First-principles data

At the PBEsol+DMFT level, Ir replacing Pt (Ir_Pt) (site 2 of 3) in Fe2Pt5Ni3 (P4/mmm, No. 123) (with 20% iridium) shows a largest persistent d-electron local moment in the paramagnet of 2.676 μB and a maximum equal-time d-shell moment of 2.892 μB.
At the PET-OMAD-S (machine-learned potential) level, Cs4BeP2 (R-3m) shows an elastic stiffness constant C44 of 5.16 GPa, a ν_VRH of 0.309, a longitudinal wave speed cL in a polycrystal of 2.598 km/s, a transverse wave speed cT in a polycrystalline solid of 1.366 km/s and a Debye temperature from elastic constants of 134.7 K.
At the r2SCAN level, Sr3GeN3 (R-3) shows a lattice parameter a of 9.693 Å, a lattice parameter c of 9.813 Å, a density of 4.711 g/cc, an average nearest-neighbour interatomic distance of 2.204 Å and a Ge–neighbour distance averaged over the 3 closest atoms of 1.923 Å. Experimentally, it has a = 9.665 Å (single crystal, single-crystal X-ray diffraction).
At the MS1 level, a (010) slab of Sc2Te3 (P21/m, No. 11) (film 6.1 angstroms in thickness) (remark: doubtful: it includes the strain energy of another functional's geometry) shows a surface energy of 0.62 J/m^2.